DFT results

## CsSbTe2 (space group R-3m)
DFT-HSE06 results
calculated band gap: 1.17 eV

## GdHO (space group F-43m)
DFT-HSE06 results
calculated band gap: 4.69 eV

## matlockite-type BaBrF
DFT-HSE06 results
calculated band gap: 6.09 eV
lab value: optical gap = 7.6 eV (excitation spectrum threshold)

## RuSeS (space group P213, #198), start: r²SCAN
GW (G₀W₀@r²SCAN) results
calculated band gap: 1.00 eV

## Ag2GaAlS4 (space group I-4)
G0W0 with spin-orbit coupling results
calculated band gap: 2.90 eV

## stannite ZnAg2GeS4
DFT-HSE06 results
calculated band gap: 1.72 eV
lab value: band gap = 2.5 eV (tetragonal)

## GaRbTe2 (space group I4/mcm, #140)
DFT-HSE06 results
calculated band gap: 1.54 eV

## Zn15BO16 (space group Cm, #8)
r²SCANh results
calculated band gap: 0.00 eV

## InBa2I (space group Cmcm, #63)
DFT-HSE06 results
calculated band gap: 0.00 eV

## MoIr7N16 (space group P1, #1)
DFT-HSE06 results
calculated band gap: 0.19 eV

## CdRb2O2 (space group Pbcn, #60)
DFT-HSE06 results
calculated band gap: 2.68 eV

## Al2MgCa4Si3O14 (space group P1, #1)
DFT-HSE06 results
calculated band gap: 6.04 eV

## Sc6SbSe3 (space group P21/m, #11)
DFT-r2SCAN results
calculated band gap: 0.00 eV

## MgBi3Ba4O12 (space group Im-3m, #229)
DFT-HSE06 results
calculated band gap: 0.00 eV

## BeCdSe2 (space group I-42d, #122)
DFT-HSE06 results
calculated band gap: 2.77 eV

## Hf2Er2O7 pyrochlore
DD-RSH-CAM results
remark: 4f levels left out
calculated band gap: 5.65 eV

## SnMgCu2Se4 (space group I-4, #82)
DD-RSH-CAM with spin-orbit coupling results
calculated band gap: 1.27 eV

## Al53ScN54 (space group R3, #146)
DFT-HSE06 results
calculated band gap: 5.57 eV

## tialite (TiAl2O5)
GW (G₀W₀@r²SCAN) results
calculated band gap: 5.73 eV

## Sn2NiSc3 (space group Pnma, #62)
DFT-r2SCAN results
calculated band gap: 0.00 eV

## Zn3TeO6 (space group R-3, #148)
DFT-HSE06 results
calculated band gap: 3.38 eV

## Ti7ThPb8O32 (space group Fmm2, #42)
DFT-HSE06 results
calculated band gap: 2.46 eV

## InCu2Hf2 (space group P42/mnm, #136)
DFT-r2SCAN results
calculated band gap: 0.00 eV

## defect chalcopyrite Ga2MnS4
r²SCANh results
calculated band gap: 3.50 eV
lab value: band gap = 3.75 eV (single crystal, along c, spectroscopic ellipsometry)